* Fe3CrTa4 [P4/mmm]: DFT-r2SCAN (remark: doubtful) volume 14.5 Å³ per atom
* Al5Co2Ti [P2/m]: DFT-HSE06 volume 13.7 Å³ per atom
* zinc-blende CoN, (110) biaxial strain, ε = +2%: BLYP computed band gap 0.00 eV
* GaCr [Pm-3m]: MACE-MPA-0 (machine-learned potential) volume 14.5 Å³ per atom [experiment: GaCr (R-3m): volume 13.78 Å³/atom (diffraction)]
* ZnAuPt2Ba4 [P-6m2]: vdW-DF3-opt1 formation energy -0.58 eV per atom
* RbCuMnTe2 [I-4m2], +1.2% uniaxial strain along [001]: mBJ net magnetic moment 1.00 μB per atom
* Zn2Mg2TeS3 [Cm]: DFT-PBEsol volume 23.0 Å³ per atom
* Ta2Li2SeTe3 [P3m1], external pressure of 2 GPa: DFT-r2SCAN mean electron effective mass 0.45 electron masses
* InCo2Mn [Fm-3m], at the lattice parameters of MnCo2Al: OFR2 computed band gap 0.00 eV
* CoRu5Ta2 [P4/mmm], (100) biaxial strain, ε = +3%: DFT-r2SCAN lattice constant c 7.870 Å, density 13.29 g/cm³, mean distance to the nearest neighbour 2.678 Å, shortest distance from Ru to its first shell of neighbours 2.661 Å, longest distance from Ru to its first shell of neighbours 2.835 Å, strain normal to the (100) plane -3.552 %
* YB6 [Pm-3m], +2% biaxial strain in the (110) plane, other dimensions held: DFT-HSE06 density of states within about 0.2 eV of the Fermi level 0.109 states/eV per atom
* Ga2RhHf6 [P-62m]: DFT-PBEsol computed band gap 0.00 eV
* MnP-type PdSi [Pnma]: optB88-vdW bulk modulus 136 GPa
* MnSrAs2 [I4/mmm], external pressure of 1.5 GPa: DFT-PBEsol volume 20.9 Å³ per atom
* orthorhombic BaSi2, (100) biaxial strain, ε = +3.6%: evGW@r2SCAN computed smallest direct gap 1.618 eV [experiment: BaSi2 (Pnma): smallest direct gap 1.39 eV (film, 500 nm, 295 K, direct absorption edge from photocurrent spectrum)]
* CuSc2C2 [C2/m], -3% [001] uniaxial strain: DFT-PBEsol volume 13.1 Å³ per atom
* RuScHf [Pmmm], -0.75% [010] uniaxial strain: MACE-MPA-0 (machine-learned potential) energy relative to the unstrained cell 0.436 meV/atom, uniaxial stress, positive in tension -0.985 GPa
* GaIn3P3As [Cm]: DFT-PBEsol volume 24.6 Å³ per atom
* Al2PtTi [P2_1/m]: DFT-r2SCAN mean distance from the Al site to its 12 nearest neighbours 2.779 Å
* K2LiGaF6 [Fm-3m], at 2.5 GPa: HSE06+BSE binding energy of the lowest direct exciton 2.192 eV, energy of the lowest bright exciton 7.444 eV, refractive index at 589 nm with excitons 1.523
* CO2 [P4_2/mnm], external pressure of 1.5 GPa: rVV10 volume 12.6 Å³ per atom [experiment: CO2 (Pa-3) at ambient pressure: volume 14.82 Å³/atom (150 K, diffraction)]
* SnVW2S8 [P3m1]: rev-vdW-DF2 volume 19.0 Å³ per atom
* ZnNa2SiTe4 [I-4]: SCAN0 volume 32.2 Å³ per atom
* GaBP2 [Aem2]: r2SCAN+rVV10 (remark: doubtful: the gap is so narrow that the bands may be inverted) hole mass (harmonic mean over directions) 0.432 m_e